Simulation summary

| crystal | space group | system | experiment | theory | remark | result |
|---|---|---|---|---|---|---|
| Ag8Ga | I4/mmm | - | - | DFT (LDA) | - | calculated band gap E_g 0.00 eV |
| Nb3Se4 | P63/m, hexagonal | substitutional Br impurity at the Se site (6-fold site), substitution level 1/24 | - | SOGGA11 | - | near-Fermi-level density of states (DOS, window half-width ≈ 0.4 eV) 0.425 states/eV per atom |
| PdAg4Sn | - | (100) film, about 9 Å thick (on the ordered crystal's own axes) | - | hybrid DFT (HSE06) | doubtful | workfunction 4.16 eV |
| Hf6CuAs2 | P-62m, hexagonal | (10-10) surface, 6.3 Å thin film | - | DFT (PBEsol) | - | near-Fermi-level density of states (DOS, window half-width ≈ 0.2 eV) 1.270 states/eV per atom |
| HfCu2In | Fm-3m | - | - | hybrid DFT (HSE06) | - | near-Fermi-level density of states (DOS, window half-width ≈ 0.2 eV) 0.255 states/eV per atom; ⟨v_F⟩ 9.188 10⁵ m/s |
| NiCu5 | P-3m1, trigonal | (10-10) surface, 4.3 Å thin film | - | DFT (r2SCAN) | - | net spin moment 0.10 μ_B/atom |
| Sr2MgIn2 | P4/mbm, tetragonal | - | - | PET-OMat-S (machine-learned potential) | - | second-order elastic constant C44 19.13 GPa; Hill-averaged Poisson ratio 0.320; isotropic aggregate V_P 3.102 km s⁻¹; S-wave velocity of the polycrystalline material 1.595 km s⁻¹; elastic-constant Debye temperature T_D 164.3 K |
| ZrCrB | P4/nmm | (001) surface, 13.4 Å film | - | DFT (LDA) | - | workfunction 3.85 eV |
| Na3Fe3Se6H2O22 | P1, triclinic | closely spaced dopants | - | PBE0 | doubtful: it includes the strain energy of another functional's geometry | E_int of the pair (< 0 for attraction) -0.275 eV |
| Fe4Pt4Ni5 | P-1, triclinic | substitutional Co impurity at the Ni site (next to 4 Fe and 8 Ni), substitution level 1/10 | - | WC | - | near-Fermi-level density of states (DOS, window half-width ≈ 0.4 eV) 0.851 states/eV per atom; spin polarization near the Fermi level -48.50 %; net magnetic moment of the simulation cell (spin only) 34.1 Bohr magnetons; max. atomic spin moment m_s 2.991 Bohr magnetons |
| TlCuTiTe3 | P21/m, monoclinic | (010) surface, 7.8 Å thin film | - | SCAN+rVV10 | doubtful: it includes the strain energy of another functional's geometry | γ_surf 0.44 J/m2 |
| orthorhombic MnCoSi | - | - | ordered moment = 2.6 μB (TiNiSi type, for Mn) | DFT (r2SCAN) | - | spin polarization near the Fermi level -11.43 %; max. atomic spin moment m_s 3.423 Bohr magnetons |
| UO2F2 | R-3m, rhombohedral | - | - | HISS+SOC | - | calculated band gap E_g 5.94 eV |
| Na2ThF6 | P321, trigonal | (10-10) surface, 20.7 Å thin film | - | r2SCAN+SOC | - | CBM depth below vacuum 0.99 eV |
| ZrPt2S2Te4 | P3m1 | I substituting for S (site 2 of 2), 1 in 8 | - | r2SCAN+rVV10 | - | near-Fermi-level density of states (DOS, window half-width ≈ 0.4 eV) 0.368 states/eV per atom |
| SrLa5In4 | P4/mmm, tetragonal | substitutional Ga impurity at the In site (site 2 of 2), substitution level 1/16 | - | r2SCAN+rVV10 | - | substitution energy E_sub 0.10 eV |
| Cs4KAu5 | P4/mmm, tetragonal | (110) surface, 5.9 Å thin film | - | PET-MAD-S 1.6+D3(BJ) (machine-learned potential) | - | γ_surf 0.30 J/m2 |
| FeCoAl2 | P4/mmm, tetragonal | substitutional Pt impurity at the Co site, substitution level 1/8 | - | DFT (PBEsol) | - | unit-cell parameter a 4.032 Å; unit cell dimension c 2.837 Å; mean dopant–neighbour distance over the 8 closest atoms 2.538 Å; change in average atomic volume 1.512 % |
| scheelite-type YVO4 | - | substitutional Ru impurity at the vanadium site, substitution level 1/4 | - | rMS-RPBEl | - | net magnetic moment of the simulation cell (spin only) 0.999 Bohr magnetons; max. atomic spin moment m_s 0.602 Bohr magnetons |
| CeRh2Sn2 | P4/nmm, tetragonal | (100) surface, 8.8 Å thin film | - | PET-OMat-S (machine-learned potential) | - | γ_surf 0.79 J/m2 |
| FrYPo2 | P63/mmc, hexagonal | substitutional I impurity at the Po site, 25% I-doped | - | DFT (PBEsol) | doubtful | net magnetic moment of the simulation cell (spin only) 0.444 Bohr magnetons; max. atomic spin moment m_s 0.185 Bohr magnetons |
| Pt12Pd3Ga | P4/mmm | neutral Pd-on-Pt antisite (site 3 of 5), 32-atom cell, from the pure elements | - | DFT (PBEsol) | - | E_f -0.02 eV |
| Au5Cu6Zn | Immm, orthorhombic | (001) surface, 17.7 Å thin film | - | AM05 | doubtful | near-Fermi-level density of states (DOS, window half-width ≈ 0.2 eV) 0.313 states/eV per atom |
| Cu2CdSiS4 | I-42m, tetragonal | - | Cu2CdSiS4 (Pmn21): volume = 19.24 Å³/atom (diffraction) | PET-MAD-S 1.6 (machine-learned potential) | - | V/N 19.1 Å^3/atom |